Computed values

compound, symmetry, system, lab value, method, result
Hf₆N₂O, P3̄1m, at 5 GPa, -, AM05, DOS within ~0.2 eV of E_F 0.658 states/eV per atom
D022-Mn₃Ga, I4/mmm, +2% uniaxial strain along [001], "unstrained Mn3Ga (I4/mmm): ordered moment 2 μB (powder, for Mn, neutron diffraction)", r2SCAN+rVV10, DOS within ~0.2 eV of E_F 0.525 states/eV per atom; average v_F 3.459 10⁵ m/s; spin polarization near E_F -66.65 %; largest atomic spin magnetic moment 3.758 μ_B; strain energy per atom 1.998 meV/atom; axial stress under uniaxial loading (tensile positive) 2.513 GPa